Computed values

1. InAlAsSb (P3m1), [11-20] axis strained by -3%, remaining dimensions unchanged: MACE-MPA-0 (machine-learned potential) strain energy 6.107 meV/atom, σ (uniaxial, tension positive) -2.258 GPa
2. LaTiAl2O6 (P4/mmm): SevenNet-l3i5 (machine-learned potential) E_f -2.78 eV per atom
3. HfSiO4 (P2), under uniaxial strain of -0.75% in the [010] direction: GGA-PBEsol (remark: doubtful) hole effective mass (harmonic mean over directions) 3.064 m₀
4. GeO (P4/nmm), pressurized to 1.5 GPa: rev-vdW-DF2 (remark: without LO-TO splitting) maximum zone-center phonon frequency (no LO-TO splitting) 485 cm-1
5. CoAgAl2 (P4/mmm), ferromagnetic configuration: r²SCAN (remark: doubtful: it includes the strain energy of another functional's geometry) E_f -0.31 eV per atom
6. Al2PAs (Cm): GFN1-xTB (tight binding) cell volume per atom 21.4 Å3/atom
7. Fe2OS (R-3m): GGA-PBEsol (remark: not the ground state) a-axis lattice constant 3.220 Å, cell parameter along the c axis 15.24 Å, theoretical density 5.817 g/cm^3, mean NN distance 2.180 Å
8. BeCo2O3 (Imm2): GGA-PBE d_max from O to its first coordination shell 1.709 Å
9. NiCo2Si6 (Immm): GGA-PBE electronic DOS in a window of about ±0.2 eV centered on the Fermi energy 0.245 states/eV per atom
10. ZnSO4 (Pnma): BLYP cell volume per atom 12.1 Å3/atom; vs experiment: volume = 11.48 Å³/atom (diffraction)
11. W2CoPtP2 (Pmn21), (001) biaxial strain, ε = -0.5%: revPBE electronic DOS in a window of about ±0.4 eV centered on the Fermi energy 0.611 states/eV per atom
12. KBaPbNbO6 (F-43m): LDA electron band mass 0.29 m₀
13. FeRuP (Amm2): GGA-PBE theoretical density 8.310 g/cm^3, mean NN distance 2.297 Å, a-axis lattice constant 3.590 Å, b 10.45 Å, cell parameter along the c axis 6.005 Å, mean first-shell distance at the Ru site 2.646 Å
14. Ti6GaBSb (P-6), under uniaxial strain of -0.5% in the [0001] direction: GGA-PBE avg. transverse strain ε_T 0.136 %
15. Y2Fe5Ni5 (Amm2), (001) biaxial strain, ε = +2%: GGA-PBE d_max from Y to its first coordination shell 3.241 Å, relative change in the (001) interplanar spacing -1.810 %
16. AgInMo2O8 (I-4): GGA-PBEsol electron band mass 0.96 m₀